crystal, space group, functional, volume per atom [A^3/atom], measured
MgV2N3, P63/mcm, r2SCAN, 8.7, -
B₉C₂N₉, No. 1, rev-vdW-DF2, 8.9, -
NaGe₃N₄, No. 41, r2SCAN+rVV10, 12.6, -
Li4PbTe3, R-3m, r2SCAN+rVV10, 25.8, -
TaNi₂Te₂, No. 164, r2SCAN, 21.6, TaNi2Te2 (Pnma): volume = 19.68 Å³/atom (diffraction)
SrLaNb₂O₃N₃, No. 1, HSE06, 13.3, -
Ni3GaB, Pm-3m, r2SCAN, 10.8, -
BaTa₂O₆, No. 12, r2SCANh, 15.6, -
BiFeO3, Pna21, r2SCAN+U, 13.6, "BiFeO3 (R3c): volume = 12.36 Å³/atom (296 K, diffraction)"
Ta2V3Si, P63/mmc, r2SCAN, 14.6, -
ordered NdDyBiO₄Br₀.₅Cl₀.₅, No. 99, r2SCAN, 17.7, -
MgTi₂N₃, No. 71, PBEsol, 9.4, -
Rh5AgIn4, P4/m, r2SCAN, 16.3, -
NiOsTe4, P21/c, PBEsol, 21.5, -
AlGeP, No. 156, r2SCAN, 21.4, -
Ti3Co2Cd, Fd-3m, r2SCAN, 15.1, -
NaErO₂, No. 166, r2SCAN, 13.4, volume = 13.72 Å³/atom (diffraction)
TiSiSe₃, No. 12, r2SCAN+rVV10, 22.9, -
antifluorite Be₂Si, -, r2SCAN, 12.3, -
Hg₂Ni₃SbO₈, No. 96, r2SCAN+U, 12.2, -
CaLaFeO4, Cmc21, r2SCAN+U, 13.1, -
Ta₂WC₃, No. 194, r2SCAN, 10.8, -
MgSn2O5, Cmc21, HSE06, 12.9, -
Tl2O, P-3m1, rev-vdW-DF2, 23.7, Tl2O (R-3m): volume = 22.51 Å³/atom (diffraction)